First-principles data

- TiCo5Si2 (P4/mmm): r²SCAN volume 11 Å³/atom
- CsAl(CN₂)₂ (No. 140): r²SCAN+rVV10 volume 18 Å³/atom
- Ce3ZrO8 (P4/mmm): r²SCAN volume 13 Å³/atom
- Ti6N (P-31c): r²SCAN volume 15 Å³/atom
- Li₂PtS₂ (No. 71): r²SCAN+rVV10 volume 18 Å³/atom
- Cs₃BiF₆ (No. 84): r²SCAN volume 29 Å³/atom
- gold(I) iodide (AuI) (No. 138): r²SCAN+D3 volume 32 Å³/atom; vs observed: volume = 32.48 Å³/atom (diffraction)
- Mn₂Ni₂Pt₃Au (No. 47): PBE volume 14 Å³/atom
- LiVO3 (C2/c): r²SCAN+rVV10 volume 10 Å³/atom
- C14 TiZn₂: r²SCAN volume 15 Å³/atom; vs observed: volume = 15.19 Å³/atom (diffraction)
- AcCdInO₄ (No. 58): r²SCAN volume 16 Å³/atom
- Rb₂AgBSe₄ (No. 2): r²SCAN+rVV10 volume 30 Å³/atom
- CaLuScO4 (Pmc21): r²SCAN volume 12 Å³/atom
- Zr₂TiI₆ (No. 166): r²SCAN+rVV10 volume 31 Å³/atom
- Zr₇Cu₂Te₂ (No. 44): r²SCAN volume 22 Å³/atom
- NaCrBr₃ (No. 62): r²SCAN+rVV10 volume 25 Å³/atom
- AgAuF4 (I4/mcm): PBE volume 16 Å³/atom; vs observed: volume = 15.12 Å³/atom (diffraction)
- HfNb₄Be₂P (No. 140): r²SCAN volume 15 Å³/atom
- ClO₂F₃ (No. 44): r²SCAN+rVV10 volume 15 Å³/atom
- K₄HgAs₂ (No. 166): HSE06 volume 39 Å³/atom; vs observed: volume = 37.93 Å³/atom (diffraction)
- LiEu3N2 (P-6m2): r²SCAN volume 22 Å³/atom
- Zr₄Ir₇Ge₆ (No. 229): PBE volume 16 Å³/atom
- chalcopyrite lithium indium telluride: PBE volume 34 Å³/atom
- BaCaO2 (P63/mmc): PBE volume 17 Å³/atom
- Li₂ZnO₂ (No. 166): r²SCAN volume 11 Å³/atom
- KSiN₂H (No. 64): r²SCAN+rVV10 volume 12 Å³/atom
- manganese(III) fluoride (MnF₃) (No. 62): r²SCAN+U volume 13 Å³/atom; vs observed: MnF3 (C2/c): volume = 12.55 Å³/atom (diffraction)
- LiMn2CuAs2 (P4/nmm): r²SCAN volume 16 Å³/atom
- BaReO₃N (No. 76): HSE06 volume 19 Å³/atom
- rubidium hexafluoroniobate (RbNbF₆) (No. 225): PBE volume 27 Å³/atom
- ZrVW (Amm2): PBE volume 18 Å³/atom
- BaSrCo₂O₅ (No. 47): r²SCAN+U volume 13 Å³/atom